First-principles data

## C54 titanium disilicide [Fddd, no. 70], under 4 GPa pressure
LDA results
atomic volume: 13.2 A^3/atom
experimental value: TiSi2 (Fddd) at ambient pressure: volume = 14.14 Å³/atom (diffraction)

## LiC [Immm]
PBE+D3 results
atomic volume: 11.6 A^3/atom
experimental value: volume = 11.99 Å³/atom (diffraction)

## zinc-blende AlP [F-43m], +1% uniaxial strain along [111]
PBEsol results
longitudinal acoustic velocity (polycrystalline average): 7.904 km s⁻¹
isotropic aggregate V_S: 4.436 km s⁻¹
elastic-constant Debye temperature T_D: 536.5 K
experimental value: unstrained AlP (F-43m): Debye temperature = 687 K (300 K)

## BNO4 [I-4]
LDA results
atomic volume: 7.7 A^3/atom

## B2 AuZn [Pm-3m], -0.8% biaxial strain in the (001) plane
PBEsol results
remark: doubtful
ΔE vs. the undeformed cell: -0.035 meV/atom

## wurtzite indium nitride [P63mc, no. 186], (0001) in-plane biaxial strain of -3%
PBE+D4 results
ΔE vs. the undeformed cell: 22.61 meV/atom
mean in-plane stress σ_∥ (positive = tensile): -7.862 GPa

## wurtzite gallium nitride, (0001) in-plane biaxial strain of -1%
Tersoff (force field) results
ΔE vs. the undeformed cell: 3.042 meV/atom
mean in-plane stress σ_∥ (positive = tensile): -4.333 GPa

## lead selenide [Fm-3m, no. 225], using the SnSe cell parameters
PBEsol results
mean nearest-neighbor separation: 2.971 angstrom
mean Pb-site bond distance (CN = 6): 2.971 angstrom